First-principles data

Calculations on RbMn2VO7 (space group P2/c) with PBE+U yield an average volume per atom of 12.6 Å³ per atom.
With MACE-MPA-0 (machine-learned potential), we obtain for ordered Hf$_{0.5}$Ti$_{0.5}$Se$_2$ (space group Cmmm) an average volume per atom of 25.0 Å³ per atom.
With EAM (force field), we obtain for Cu2AuAg (space group Pmm2) (-1% biaxial strain in the (001) plane) an average volume per atom of 14.6 Å³ per atom.
Calculations on G-phase Ni$_{16}$Nb$_6$Ge$_7$ with PBE yield an average volume per atom of 13.0 Å³ per atom.
Calculations on SnFeCu$_2$S$_4$ (space group Fmm2) (+1.5% uniaxial strain along [100]) with PBEsol yield an average volume per atom of 19.1 Å³ per atom. In experiments on unstrained SnFeCu2S4 (P-42m), the volume is 19.84 Å³/atom (diffraction).
With PBEsol, we obtain for Al$_4$MoTi (space group Amm2) (-2% biaxial strain in the (010) plane) an average volume per atom of 15.0 Å³ per atom.
Calculations on ReW (space group Cmmm) (-2% biaxial strain in the (100) plane) with PBEsol yield an average volume per atom of 14.9 Å³ per atom.
Calculations on ordered Ge$_{0.5}$Si$_{0.5}$O$_2$ (space group P$\bar{6}$m2) with PET-OMAD-S (machine-learned potential) yield an average volume per atom of 18.9 Å³ per atom.
With CHGNet 0.3.0 (machine-learned potential), we obtain for FeSbO$_4$ (space group F222) an average volume per atom of 13.0 Å³ per atom.
With PBE, we obtain for PdCs$_2$C$_2$ (space group P$\bar{3}$m1) an average volume per atom of 30.9 Å³ per atom. Experimentally, it has a volume of 29.02 Å³/atom (diffraction).
Calculations on TlCuO (space group Pmmm) with LDA yield an average volume per atom of 17.6 Å³ per atom.
With r2SCAN, we obtain for cubic ZrBaO$_3$ (+0.75% uniaxial strain along [001]) an average volume per atom of 14.9 Å³ per atom. Measurements on unstrained ZrBaO3 (Pm-3m) find a volume of 14.73 Å³/atom (diffraction).
Calculations on GaIn$_3$AsSb$_3$ (space group Pmm2) with PBE yield an average volume per atom of 33.1 Å³ per atom.
Calculations on TaNaO$_3$ (space group R$\bar{3}$) with PBE yield an average volume per atom of 13.3 Å³ per atom. Experimentally, TaNaO3 (Pnma) has a volume of 12.54 Å³/atom (diffraction).
Calculations on HgZn3Se2Te2 (space group Pmm2) (+1% biaxial strain in the (001) plane) with Stillinger-Weber (force field) yield an average volume per atom of 27.0 Å³ per atom.
With LDA, we obtain for Pb$_3$S$_2$Se (space group P$\bar{3}$m1) an average volume per atom of 26.3 Å³ per atom.